First-principles data

compound & space group & case & theory & remark & result & experimental value \\
\hline
TaNi3 & #221 & - & LAK & - & density of electronic states g(E) within roughly 0.2 eV on either side of the Fermi level 1.855 states/eV per atom; Fermi-surface average of vF 1.300 10⁵ m/s & - \\
FeCo4Pd & #10 & - & DFT-LDA & - & density of electronic states g(E) within roughly 0.2 eV on either side of the Fermi level 1.000 states/eV per atom; spin polarization near the Fermi level -69.71 %; largest local magnetic moment (spin contribution) 2.758 Bohr magnetons & - \\
NiInBi & P63mc & - & DFT (PBEsol) & - & density of electronic states g(E) within roughly 0.2 eV on either side of the Fermi level 0.565 states/eV per atom & - \\
NbMo2Si6 & #21 & under biaxial strain of +1% in the (001) plane & HSE06 hybrid DFT & - & density of electronic states g(E) within roughly 0.2 eV on either side of the Fermi level 0.220 states/eV per atom; strain energy 3.676 meV/atom; direction-averaged in-plane stress σip (positive for tension) 4.284 GPa & - \\
CoTe & P63/mmc & - & r2SCAN meta-GGA & - & density of electronic states g(E) within roughly 0.2 eV on either side of the Fermi level 0.745 states/eV per atom; Fermi-surface average of vF 3.572 10⁵ m/s & - \\
TiMoPd & #129 & - & r2SCAN meta-GGA & - & density of electronic states g(E) within roughly 0.2 eV on either side of the Fermi level 0.631 states/eV per atom & - \\
Mg2Pd & #139 & lattice fixed to that of Ti2Pd & HSE06 hybrid DFT & - & density of electronic states g(E) within roughly 0.2 eV on either side of the Fermi level 0.265 states/eV per atom; Fermi-surface average of vF 9.840 10⁵ m/s & - \\
In3SbSe2 & #71 & P = 0.5 GPa & r2SCAN meta-GGA & - & density of electronic states g(E) within roughly 0.2 eV on either side of the Fermi level 0.271 states/eV per atom & - \\
CaIrZn & #74 & - & DFT-LDA & - & density of electronic states g(E) within roughly 0.2 eV on either side of the Fermi level 0.664 states/eV per atom & - \\
rammelsbergite (NiAs2) & #58 & - & HSE03 & - & density of electronic states g(E) within roughly 0.2 eV on either side of the Fermi level 0.310 states/eV per atom & - \\
HfPdAgAl & #216 & - & HSE06 hybrid DFT & - & density of electronic states g(E) within roughly 0.2 eV on either side of the Fermi level 0.290 states/eV per atom; Fermi-surface average of vF 6.512 10⁵ m/s & - \\
Y2NiZn & #123 & - & r2SCAN meta-GGA & - & density of electronic states g(E) within roughly 0.2 eV on either side of the Fermi level 0.588 states/eV per atom; Fermi-surface average of vF 4.893 10⁵ m/s & - \\
Ba2ScSnO6 & #225 & - & DFT (PBEsol) & - & density of electronic states g(E) within roughly 0.2 eV on either side of the Fermi level 0.788 states/eV per atom; shear modulus (VRH average) 71.39 GPa; Hill Young's modulus EH 182.9 GPa; c11 258.9 GPa; c12 79.15 GPa; c44 61.16 GPa & - \\
PtAg3 & #221 & under biaxial strain of -1% in the (111) plane & mBEEF & - & density of electronic states g(E) within roughly 0.2 eV on either side of the Fermi level 0.300 states/eV per atom; Fermi-surface average of vF 9.227 10⁵ m/s; strain energy 2.194 meV/atom; direction-averaged in-plane stress σip (positive for tension) -2.197 GPa & - \\
Cu7Si & #225 & - & rSCAN & - & density of electronic states g(E) within roughly 0.2 eV on either side of the Fermi level 0.248 states/eV per atom & - \\
LaPdMnGe2 & #119 & under biaxial strain of -1% in the (110) plane & r²SCAN+rVV10 & - & density of electronic states g(E) within roughly 0.2 eV on either side of the Fermi level 0.313 states/eV per atom; spin polarization near the Fermi level 13.57 %; largest local magnetic moment (spin contribution) 3.932 Bohr magnetons; strain energy 2.144 meV/atom; direction-averaged in-plane stress σip (positive for tension) -1.803 GPa & - \\
ScRhNiCd & #216 & - & vdW-DF-cx & - & density of electronic states g(E) within roughly 0.2 eV on either side of the Fermi level 0.589 states/eV per atom; Fermi-surface average of vF 3.569 10⁵ m/s & - \\
ThCr2Si2-type LaCo2P2 & - & P = 6 GPa & r2SCAN meta-GGA & - & density of electronic states g(E) within roughly 0.2 eV on either side of the Fermi level 0.565 states/eV per atom; spin polarization near the Fermi level 23.28 %; largest local magnetic moment (spin contribution) 0.681 Bohr magnetons & LaCo2P2 (tetragonal, I4/mmm) at ambient pressure: ordered moment = 0.4 μB (for Co) \\
1T-HfTe2 & - & P = 1.5 GPa & rSCAN & - & density of electronic states g(E) within roughly 0.2 eV on either side of the Fermi level 0.204 states/eV per atom; Fermi-surface average of vF 4.127 10⁵ m/s & - \\
CdPbSn2Te4 & #10 & lattice fixed to that of MgPbSn2Te4 & HSE06 hybrid DFT & - & density of electronic states g(E) within roughly 0.2 eV on either side of the Fermi level 0.050 states/eV per atom & - \\
TiPtSi & P63mc & on the lattice of TiCoSi & LAK & - & density of electronic states g(E) within roughly 0.2 eV on either side of the Fermi level 0.303 states/eV per atom & - \\
CoB2 & #194 & - & DFT (PBEsol) & - & density of electronic states g(E) within roughly 0.2 eV on either side of the Fermi level 0.416 states/eV per atom & - \\
FeB-type TiSi & - & under biaxial strain of +0.5% in the (001) plane & MGGAC & - & density of electronic states g(E) within roughly 0.2 eV on either side of the Fermi level 0.261 states/eV per atom & - \\
ScCdPd4 & #216 & lattice fixed to that of ScCdNi4 & r2SCAN meta-GGA & - & density of electronic states g(E) within roughly 0.2 eV on either side of the Fermi level 0.284 states/eV per atom & - \\
BaMg2Pt & #160 & - & r2SCAN meta-GGA & - & density of electronic states g(E) within roughly 0.2 eV on either side of the Fermi level 0.598 states/eV per atom; Fermi-surface average of vF 4.716 10⁵ m/s; intraband plasma frequency ωp (isotropic average) 4.057 eV; unscreened plasma energy in the basal plane 4.476 eV; Drude plasma frequency for light polarized along c 3.052 eV; direction-averaged resistivity scaling figure of merit (ρ0λ) 17.99 10⁻¹⁶ Ω m² & - \\
ordered Sn0.4Ge0.6 & #166 & - & DFT-LDA & - & density of electronic states g(E) within roughly 0.2 eV on either side of the Fermi level 0.097 states/eV per atom & - \\
NiGe & #198 & lattice fixed to that of RhGe & HSE06 hybrid DFT & doubtful: the average over energy may be far from the value at the Fermi level itself, and can even change the other way & density of electronic states g(E) within roughly 0.2 eV on either side of the Fermi level 0.278 states/eV per atom & - \\
HfGe2 & #70 & - & r²SCAN+SOC & - & density of electronic states g(E) within roughly 0.2 eV on either side of the Fermi level 0.323 states/eV per atom & - \\
Ga4N3As & #156 & under biaxial strain of +3% in the (10-10) plane & MS-PBEl & - & density of electronic states g(E) within roughly 0.2 eV on either side of the Fermi level 0.096 states/eV per atom & - \\
ZrRuCu2 & P4/mmm & - & HSE06 hybrid DFT & - & density of electronic states g(E) within roughly 0.2 eV on either side of the Fermi level 0.146 states/eV per atom & - \\
YNiSi2 & #38 & - & LAK & - & density of electronic states g(E) within roughly 0.2 eV on either side of the Fermi level 0.451 states/eV per atom; Fermi-surface average of vF 3.727 10⁵ m/s & - \\
TaVC & #157 & - & HSE06 hybrid DFT & - & density of electronic states g(E) within roughly 0.2 eV on either side of the Fermi level 0.290 states/eV per atom & - \\